Computed values

[GGA-PBEsol] corundum-type V2O3 (R-3c): density of states within about 0.4 eV of the Fermi level = 0.514 states/eV per atom, spin polarisation near the Fermi level = 22.34 %, largest spin moment on one atom = 0.868 μB [lab value: ordered moment 1.2 μB (for V)]
[HSE] FePd2Zn (P4/mmm), (110) surface, 7.8 Å film: magnetic moment = 0.9 μB/atom
[PBEsol+SOC] HP2-SiS2, Si-site Rh (site 3 of 3), on 1 of 12 sublattice sites: net spin moment of the cell = 0.997 μB, largest spin moment on one atom = 0.411 μB, largest orbital moment on one atom, in size = 0.003 μB
[HLE16] Pb3CdSSe3 (Cm, No. 8): electron effective mass = 0.27 m_e
[HSE] K2AlF6, (10-10) film, about 10 Å thick (on the ordered crystal's own axes), with Na for the outermost K: work function = 9.6 eV
[r2SCAN+rVV10] NbRu5 (Cmmm, No. 65): density of states within about 0.2 eV of the Fermi level = 0.996 states/eV per atom
[optB88-vdW] AgSn4Sb5 (I4/mmm), neutral Sb vacancy (next to 4 Ag and 2 Sn), 50-atom cell: density of states within about 0.4 eV of the Fermi level = 0.502 states/eV per atom
[DD-r2SCANH] chalcopyrite ZnGeP2: calculated widest gap near the Fermi level = 1.910 eV, calculated gap between filled and empty levels = 1.910 eV [lab value: band gap 2.0 eV (single crystal, absorption edge and electroreflectance)]